Computed values

Task: estimate the PET-MAD-S 1.6 (machine-learned potential) result for rock salt LiCl (No. 225) (+2% (001) biaxial strain).
Answer: V/N 17.2 Å³ per atom
Measurements on unstrained LiCl (Fm-3m) find a volume of 17.00 Å³/atom (diffraction).